First-principles data

Ba$_{2}$ZrTe$_{4}$ in No. 139 by PBE → volumetric mass density 5.263 g/cc, mean nearest-neighbour (NN) spacing 3.017 angstrom, a-axis lattice constant 5.603 angstrom, lattice parameter c 17.61 angstrom, avg. 1NN shell distance (Te site) 2.849 angstrom
CoPtGeSi in No. 4 by PBE → E$_{f}$ -0.29 eV/atom
RbLuSe$_{2}$ in No. 166 by SevenNet-0+D3(BJ) (machine-learned potential) (remark: without LO-TO splitting) → top zone-centre optical mode 167 cm^-1
BiSbTe$_{3}$ in No. 160, biaxially strained by -2.25% in the (0001) plane, cell otherwise fixed by PBE+D3(BJ) (remark: without LO-TO splitting) → top zone-centre optical mode 166 cm^-1 [expt.: unstrained BiSbTe3 (alloy, R-3m): highest zone-centre phonon = 155.5 cm⁻¹ (Raman)]
CdMn$_{3}$Se$_{4}$ in No. 156, +1.6% (0001) biaxial strain by r²SCAN → magnetic moment per atom 1.88 μ_B/atom
HfCoNiSi$_{2}$ in No. 119, -2.4% (001) biaxial strain by r²SCAN → a-axis lattice constant 3.600 angstrom, lattice parameter c 9.892 angstrom, volumetric mass density 9.128 g/cc, mean nearest-neighbour (NN) spacing 2.344 angstrom, d$_{min}$(Si–first shell) 2.232 angstrom, longest Si–neighbour distance in the first coordination sphere 2.307 angstrom
ScGaB2N4 in P-42m, +0.8% uniaxial strain along [110] by PBEsol → average electron effective mass 1.09 m_e
SnHfSiO$_{6}$ in No. 3, +1% (001) biaxial strain by PBE → atomic volume 20.6 Å³ per atom